Calculated properties

With MACE-MPA-0 (machine-learned potential), we obtain for monoclinic ordered In$_{0.5}$Ga$_{0.5}$AlO$_3$ [#8] a volume of 11 Å³/atom.
With rVV10, we obtain for hexagonal ordered W$_{0.5}$Mo$_{0.5}$S$_2$ [#187] a volume of 19 Å³/atom.
Calculations on Fe3Co2Pd [P4/mmm] with DFT (PBE) yield a volume of 12 Å³/atom.
Calculations on rhombohedral In1 O6 Ti3 [#146] with SevenNet-0 (machine-learned potential) yield a volume of 11 Å³/atom.
Calculations on tetragonal Se1 Te1 [#123] with DFT (PBEsol) yield a volume of 26 Å³/atom.
With MACE-MPA-0+D3(BJ) (machine-learned potential), we obtain for CsCl-type CsBr [Pm-3m] a volume of 40 Å³/atom.
Calculations on monoclinic Bi2 Ga1 Sb1 Te6 [#8] with DFT (LDA) yield a volume of 32 Å³/atom.
With PET-OMAD-S (machine-learned potential), we obtain for orthorhombic ordered AlP$_{0.5}$As$_{0.5}$ [#31] a volume of 22 Å³/atom.
With DFT (PBEsol), we obtain for Sn2SeTe [R-3m] a volume of 29 Å³/atom.
Calculations on gamma-alane with DFT (PBEsol) yield a volume of 9 Å³/atom. Experimentally, AlH3 (Pnnm) has a volume of 9.52 Å³/atom (293 K, diffraction).
With MACE-MPA-0 (machine-learned potential), we obtain for orthorhombic ordered Hg$_{0.25}$Mg$_{0.25}$Zn$_{0.5}$S$_{0.5}$Se$_{0.5}$ [#46] a volume of 24 Å³/atom.
With DFT (r2SCAN), we obtain for orthorhombic Co1 Cu2 S4 [#74] a volume of 16 Å³/atom.
Calculations on Hg3Zn3TeS2Se3 [P31m] with PET-OMAD-S+D3(BJ) (machine-learned potential) yield a volume of 24 Å³/atom.
Calculations on trigonal ordered Cd$_{0.5}$Hg$_{0.5}$S [#156] with PBE+D3(BJ) yield a volume of 26 Å³/atom.
Calculations on hcp magnesium metal with RPBE yield a volume of 24 Å³/atom. In experiments on Mg (P63/mmc), the volume is 23.79 Å³/atom (diffraction).
With DFT (PBEsol), we obtain for Ni6AlBi [Pmm2] a volume of 12 Å³/atom.
With DFT (PBEsol), we obtain for CdZnTe2 [P-4m2] a volume of 31 Å³/atom.
With PW91, we obtain for cubic nickel monoaluminide [#198] a volume of 12 Å³/atom. Measurements on NiAl (Pm-3m) find a volume of 11.96 Å³/atom (diffraction).
Calculations on tetragonal ordered BiTa$_{0.5}$Nb$_{1.5}$Ge$_2$Sb [#107] with PET-OMat-S (machine-learned potential) yield a volume of 20 Å³/atom.
With DFT (PBE), we obtain for cubic Co3 Ru1 Si8 [#221] a volume of 13 Å³/atom.
Calculations on monoclinic ordered Hf$_{0.5}$Zr$_{0.5}$Se$_2$ [#11] with PET-MAD-S 1.6+D3(BJ) (machine-learned potential) yield a volume of 25 Å³/atom.
With GFN1-xTB (tight binding), we obtain for orthorhombic ordered Al$_{0.5}$Ga$_{0.5}$As$_{0.75}$Sb$_{0.25}$ [#25] a volume of 24 Å³/atom.
Calculations on tetragonal sodium lanthanum oxide [#141] with RPBE yield a volume of 17 Å³/atom.
Calculations on Sc4In4AlGaN10 [Pm] with DFT (PBEsol) yield a volume of 11 Å³/atom.